DFT results

cubic SrAg5 (space group No. 216), pressure: 0.5 GPa by DFT-PBEsol (remark: without LO-TO splitting) → top zone-centre optical mode 233 cm^-1
tetragonal MgCoO2 (space group No. 123) by DFT-r2SCAN (remark: not the ground state; doubtful: the run may have ended in a false, metastable or unconverged electronic or spin state) → a-axis length 2.955 angstrom, cell parameter along the c axis 4.286 angstrom
rhombohedral NaAlS2 (space group No. 160) by RPA@r²SCAN → formation energy per atom -1.53 eV atom⁻¹
orthorhombic B6N5Sb (space group No. 25) by DFT-r2SCAN → theoretical energy band gap 0.00 eV
rhombohedral NiPt3Au4 (space group No. 166) by DFT-r2SCAN → mean density of states in a window of roughly ±0.4 eV centred on EF 0.667 states/eV per atom, spin polarization ratio near the Fermi energy -29.70 %, highest Gamma-point phonon wavenumber of the calculated cell 186.2 cm^-1, maximum atom-resolved spin moment 0.923 Bohr magnetons, E_mix (ref. PtAu and NiAu, both R-3m) -12.11 meV per atom
monoclinic Sb3AlNAs3 (space group No. 8), under biaxial strain of +3% in the (001) plane, other dimensions fixed by DFT-PBEsol → elastic strain energy 11.54 meV per atom, average in-plane stress (σxx + σyy)/2 (tensile > 0) 2.401 GPa
tetragonal RuNiCuAl2 (space group No. 107), -1.2% uniaxial strain parallel to [110] by DFT-PBEsol → average volume per atom 12.3 Å3/atom
orthorhombic InGa3P2Sb2 (space group No. 38), lattice parameters set to InGa3P2As2 values by sX-LDA → theoretical energy band gap 0.33 eV
tetragonal Ca4CdTe5 (space group No. 139) by DFT-r2SCAN → ρ 4.774 g/cc, average distance from each atom to its closest neighbor 3.125 angstrom, a-axis length 4.475 angstrom, cell parameter along the c axis 31.63 angstrom, mean Cd-site bond distance (CN = 6) 3.135 angstrom
MgGa2Se4 (space group I-4) by DFT-PBEsol → average volume per atom 24.9 Å3/atom
tetragonal MoPdNi2Ge2 (space group No. 99), -1% uniaxial strain parallel to [001] by DFT-PBEsol → frequency of the lowest Γ-point optical mode (negative values denote imaginary frequencies) 99.89 cm^-1
cotunnite HfO2, (001) biaxial strain, ε = -1.2% by r²SCAN+SOC → elastic strain energy 4.179 meV per atom, average in-plane stress (σxx + σyy)/2 (tensile > 0) -5.762 GPa
SrLiBi (space group P-6m2) by DFT-HSE06 (remark: without LO-TO splitting) → top zone-centre optical mode 364 cm^-1
anti-NiAs-type NbN by optB88-vdW (remark: doubtful: the pseudopotential, basis or grid may have caused an error) → average volume per atom 11.0 Å3/atom; vs lab value: volume 10.55 Å³/atom (diffraction)
monoclinic Sc2InTe2S2 (space group No. 12) by DFT (LDA) → average volume per atom 25.0 Å3/atom
rhombohedral CaTiO3 (space group No. 148), lattice parameters set to CaZrO3 values by DFT-HSE06 → theoretical energy band gap 5.04 eV; vs lab value: unstrained CaTiO3 (Pnma): band gap 3.6 eV (approximate)
TiMo2 (space group Cmmm) by PET-OMAD-S (machine-learned potential) → VRH shear modulus G 44.15 GPa, Hill-averaged Young's modulus 122.9 GPa, VRH Poisson's ratio 0.392, longitudinal sound velocity vl (polycrystalline) 5.350 km/s, isotropic aggregate VS 2.253 km/s, elastic Debye temperature θD 305.8 K
cubic HfAuNiZn (space group No. 216) by DFT-PBEsol → formation energy per atom -0.38 eV atom⁻¹
Ti4RhPd (space group P4/mmm), -2% biaxial strain in the (001) plane by DFT-HSE06 → average volume per atom 15.4 Å3/atom
In2Al4N3As3 (space group P3m1) by DFT-HSE06 → mean density of states in a window of roughly ±0.4 eV centred on EF 0.043 states/eV per atom
hexagonal ZnP2 (space group No. 194), lattice parameters set to HgP2 values by DFT (LDA) → theoretical energy band gap 0.00 eV; vs lab value: unstrained ZnP2 (black modification (type 2)): band gap 1.6 eV (single crystal, 2 K, from C exciton series, E parallel to c)
orthorhombic In4AlP4As (space group No. 44) by DFT-r2SCAN → a-axis length 4.136 angstrom, b-axis length 4.147 angstrom, cell parameter along the c axis 29.30 angstrom, ρ 4.528 g/cc, average distance from each atom to its closest neighbor 2.516 angstrom
monoclinic Hg2Ga2S3Se (space group No. 8), lattice parameters set to In2Ga2S3Se values by DFT-r2SCAN → theoretical energy band gap 0.00 eV
tetragonal Pb4SSe2Te (space group No. 123) by DFT-PBEsol → elastic stiffness coefficient c44 15.92 GPa, VRH Poisson's ratio 0.266, longitudinal sound velocity vl (polycrystalline) 3.321 km/s, isotropic aggregate VS 1.876 km/s, elastic Debye temperature θD 202.0 K